Simulation summary

r²SCAN+D4 run on Mg3Cd3Te5Se (Cm, #8) finished: volume = 32.9 Å³/atom
r²SCAN+rVV10 run on ordered Si0.625Ge0.375 (P-43m, #215) finished: volume = 21.0 Å³/atom
MACE-MPA-0 (machine-learned potential) run on LaScAlGaO6 (R3) finished: volume = 11.2 Å³/atom
PBE+D3(BJ) run on SnPtS4 (C2/m, #12) finished: volume = 20.8 Å³/atom
DFT-PBEsol run on ordered Hf0.5Ti0.5O2 (C2/m, #12) finished: volume = 12.5 Å³/atom
DFT-PBE run on K2ReI6 (Fm-3m) finished: volume = 42.2 Å³/atom [measured: K2ReI6 (Pc): volume 38.75 Å³/atom (295 K, diffraction)]
MACE-MPA-0 (machine-learned potential) run on AlInNAs (P3m1, #156) finished: volume = 19.2 Å³/atom
PET-OMat-S (machine-learned potential) run on MoN (I4/mmm) finished: volume = 11.5 Å³/atom [measured: MoN (P63mc): volume 10.01 Å³/atom (diffraction)]
SevenNet-0 (machine-learned potential) run on Li5Al4 (P-3m1, #164) finished: volume = 16.1 Å³/atom
PBE+D3(BJ) run on PbF4 (I4/mmm, #139) finished: volume = 15.4 Å³/atom [measured: volume 14.48 Å³/atom (diffraction)]
SevenNet-0+D3(BJ) (machine-learned potential) run on Sb2Te3 (R-3m, #166) finished: volume = 31.3 Å³/atom [measured: volume 31.24 Å³/atom (diffraction)]
SevenNet-l3i5 (machine-learned potential) run on ordered Hf0.5Zr0.5O2 (P21, #4) finished: volume = 12.0 Å³/atom
DFT-r2SCAN run on coloradoite (HgTe) finished: volume = 35.6 Å³/atom [measured: volume 33.85 Å³/atom (diffraction)]
DFT-PBE run on ZrCS (C2/m) finished: volume = 15.3 Å³/atom
vdW-DF2 run on ZnCd3O4 (P-43m) finished: volume = 16.7 Å³/atom
SevenNet-l3i5 (machine-learned potential) run on AlSb (I-4m2) finished: volume = 23.6 Å³/atom [measured: AlSb (F-43m): volume 28.86 Å³/atom (diffraction)]
DFT (LDA) run on ordered Al0.5Ga0.5P (P-4m2, #115) finished: volume = 20.0 Å³/atom
SevenNet-l3i5 (machine-learned potential) run on ordered Zn3Al1.5Ga0.5O6 (Pm, #6) finished: volume = 11.1 Å³/atom
PET-OMAD-S (machine-learned potential) run on Zr3TaSi2Ge2 (Fmmm, #69) finished: volume = 17.5 Å³/atom
DFT-r2SCAN run on LiBO2 (P21/c) finished: volume = 9.1 Å³/atom [measured: volume 9.26 Å³/atom (diffraction)]
DFT-r2SCAN run on WTa (Ama2) finished: volume = 17.3 Å³/atom
PET-OMat-S (machine-learned potential) run on 3R-CaGe2 (R-3m, #166) finished: volume = 24.6 Å³/atom
PET-MAD-S 1.6 (machine-learned potential) run on ordered Sn0.25Si0.75C (P3m1, #156) finished: volume = 11.8 Å³/atom
DFT-PBEsol run on AgInSn (P3m1, #156) finished: volume = 22.7 Å³/atom
Stillinger-Weber (force field) run on ordered Zn0.5Cd0.5S0.25Se0.25Te0.5 (Pmm2, #25) finished: volume = 27.2 Å³/atom
PET-MAD-S 1.6 (machine-learned potential) run on CsCl-type LaZn finished: volume = 26.2 Å³/atom [measured: volume 26.37 Å³/atom (diffraction)]
PET-OMat-S+D3(BJ) (machine-learned potential) run on Cd3SeTe2 (P31m) finished: volume = 32.6 Å³/atom
DFT-PBEsol run on Bi3GaBr3 (Pm-3m, #221) finished: volume = 31.4 Å³/atom
RPBE run on SnHfSiO6 (P2, #3) finished: volume = 20.7 Å³/atom
DFT-PBE run on YCu (Pm-3m) finished: volume = 21.1 Å³/atom
MACE-MPA-0+D3(BJ) (machine-learned potential) run on ordered Ba0.5Sr0.25Ca0.25SnO3 (I4/mmm, #139) finished: volume = 13.9 Å³/atom
CHGNet 0.3.0 (machine-learned potential) run on Fe2C (Pnnm, #58) finished: volume = 9.6 Å³/atom